- W2AlInO8 (P-3m1): SOGGA11 cell volume per atom 20.1 Å³/atom
- Lu2SiGeO7 (Cm): SevenNet-0 (machine-learned potential) cell volume per atom 13.3 Å³/atom
- Zr4Ti4Cu3Ag (Cm): PET-OMat-S (machine-learned potential) cell volume per atom 17.9 Å³/atom
- Ba6Zn2HgIn3 (Immm): DFT-r2SCAN cell volume per atom 37.0 Å³/atom
- LaIr2SnSb (P4/nmm): DFT-PBEsol cell volume per atom 21.3 Å³/atom
- LaZrPd2Sb2 (P-3m1): r2SCAN+SOC cell volume per atom 22.7 Å³/atom
- MgZnV2O6 (Amm2): TM cell volume per atom 14.1 Å³/atom
- MgTa2Se2S2 (Pnnm): SOGGA cell volume per atom 18.7 Å³/atom
- PuZnGa (Imma): PET-OMat-S (machine-learned potential) cell volume per atom 19.3 Å³/atom
- FeAuSb4 (P21/c): DFT-PBEsol cell volume per atom 22.0 Å³/atom
- BaMoSbO6 (P312): DFT-PBEsol cell volume per atom 15.5 Å³/atom
- CdHgZn3Te5 (Cm): PET-OMAD-S (machine-learned potential) cell volume per atom 30.4 Å³/atom
- MgHf2Ir3 (P4/mmm): PET-OMAD-S (machine-learned potential) (remark: doubtful: it relaxed to a cell whose proportions differ from the given one's by over 8%) cell volume per atom 16.4 Å³/atom
- VO2 (C2/m): DFT-HSE06 cell volume per atom 10.3 Å³/atom; vs experiment: VO2 (P21/c): volume = 9.79 Å³/atom (diffraction)
- CaLa2RhS4O2 (P-1): SevenNet-0 (machine-learned potential) cell volume per atom 19.6 Å³/atom
- rock-salt GaN (Fm-3m): PBEsol+D3(BJ) cell volume per atom 9.4 Å³/atom; vs experiment: GaN (P63mc): volume = 11.52 Å³/atom (diffraction)
- Ga2Te2S3 (C2/m): PET-OMAD-S+D3(BJ) (machine-learned potential) cell volume per atom 23.3 Å³/atom
- Ba2SrO3 (Immm): SCAN+rVV10 cell volume per atom 19.7 Å³/atom
- CaPdIn4 (Cmcm): DFT-PBEsol cell volume per atom 23.1 Å³/atom
- FeSbSe (P2_1/c): DFT-r2SCAN cell volume per atom 18.0 Å³/atom
- Ag3TeS3 (P2_1/m): optB88-vdW cell volume per atom 23.8 Å³/atom
- TiNiAl3 (Cmcm): MACE-MPA-0 (machine-learned potential) (remark: doubtful: it relaxed to a cell whose proportions differ from the given one's by over 8%) cell volume per atom 14.7 Å³/atom
- LaReIn5 (P4/mmm): DFT-PBEsol cell volume per atom 24.1 Å³/atom
- CaHF (F-43m): PBEsol+D3 cell volume per atom 12.9 Å³/atom